Computed values

| compound | space group | case | theory | remark | mean atomic volume [Å^3/atom] | experimental value |
|---|---|---|---|---|---|---|
| monoclinic ordered LaZnAl0.75In0.25 | Pm | - | DFT (r2SCAN) | - | 23.7 | - |
| tetragonal ordered Cs0.5Li1.5S | P-4m2 | - | DFT-PBEsol | - | 23.2 | - |
| monoclinic C12Cl8N4S2 | C2/m | - | r2SCAN+D4 | - | 16.8 | - |
| tetragonal UAsSe | P4/nmm | - | optB86b-vdW | - | 21.7 | volume 22.11 Å³/atom (diffraction) |
| tetragonal LaCoGeN | P4/nmm | - | PET-OMat-S (machine-learned potential) | - | 16.1 | - |
| tetragonal PdNiSi | P4/nmm | - | DFT-PBEsol | - | 12.4 | - |
| orthorhombic Na2CuSbS4 | Amm2 | under biaxial strain of -1.5% in the (001) plane | MACE-MPA-0 (machine-learned potential) | doubtful: it relaxed to a cell whose proportions differ from the given one's by over 8% | 25.6 | - |
| rhombohedral CsNa2Au3Sb2 | R-3m | - | hybrid DFT (HSE06) | - | 29.1 | - |